Computed values

Within r2SCAN, Nb6WSi (niobium tungsten silicide) (space group Pm-3) (keeping the V6WSi lattice) is found to have a density of states N(E) averaged over approximately EF ± 0.2 eV of 0.509 states/eV per atom, a polycrystalline shear modulus in the Voigt-Reuss-Hill approximation of 147.4 GPa, an E_VRH of 399.5 GPa, an elastic stiffness coefficient c11 of 742.9 GPa, an elastic stiffness coefficient c12 of 318.7 GPa and an elastic stiffness coefficient c44 of 115.1 GPa.

Within PBEsol, MgGeSe2 (space group P4/mmm) is found to have a K0 of 66 GPa.

ZrO2 (space group Pca21) (-1.5% biaxial strain in the (010) plane) was studied in HSE06, where its theoretical lowest direct band-gap energy E_dir equals 5.785 eV, its mh* (harmonic average over directions) equals 1.820 m_e, its strain energy per atom equals 6.594 meV atom⁻¹ and its mean biaxial stress (tension positive) equals -6.321 GPa. Measurements on unstrained ZrO2 (monoclinic, P21/c) find a smallest direct gap of 5.3 eV (electron energy loss spectroscopy).

the Ti-Ru-Zn compound Ti3RuZn2 (space group P4/mmm) was studied in WC, where its density of states N(E) averaged over approximately EF ± 0.2 eV equals 0.463 states/eV per atom.

Within r²SCAN-L, the Ni-Ag-In compound Ni2AgIn2 (space group P3m1) is found to have a density of states N(E) averaged over approximately EF ± 0.2 eV of 0.584 states/eV per atom.

Within PET-OMat-S (machine-learned potential), the Mn-Co-Sn compound Mn2CoSn3 (space group Cmmm) is found to have a V/N of 18.5 Å3/atom.

Within rev-vdW-DF2, TaPtTe4 (tantalum platinum telluride) (space group P2/m) is found to have a formation enthalpy of -0.21 eV per atom.

Within PBEsol, CaMn2O5 (space group Pmmn) is found to have a highest spin moment of any atom of 2.145 μB.

Within r²SCAN+D3(BJ), Y2ScIrGa3Sn2 (space group Amm2) is found to have a formation enthalpy of -0.80 eV per atom.

Within rVV10, CH4N2S (space group P21/c) (2 GPa) is found to have a theoretical band gap of 4.05 eV.

Within MS0, Ge2H6O2S (space group Cmcm) (uniaxial strain ε = -0.75% along [010]) is found to have an effective mass of electrons of 0.80 m_e.

Within r2SCAN, NiCo2TiO6 (space group R3) is found to have a highest spin moment of any atom of 2.777 μB.

ZrSiSe4 (space group I41/amd) was studied in SevenNet-0 (machine-learned potential), where its minimum optical phonon frequency ω_min at the Γ point (imaginary modes negative) equals -33.97 cm-1.

HgCoC4N4Se4 (space group I-4) (-1.6% biaxial strain parallel to (001)) was studied in LDA, where its highest spin moment of any atom equals 2.372 μB.

Within SevenNet-l3i5 (machine-learned potential), CaO4 (calcium oxide) (space group C2/c) (remark: doubtful: it relaxed to a cell whose proportions differ from the given one's by over 8%; without LO-TO splitting) is found to have a highest phonon wavenumber at q = 0 (without LO–TO splitting) of 1198 cm-1.

Within MACE-MPA-0 (machine-learned potential), the Mo-Pd compound MoPd4 (space group I4/m) is found to have a formation enthalpy of -0.09 eV per atom.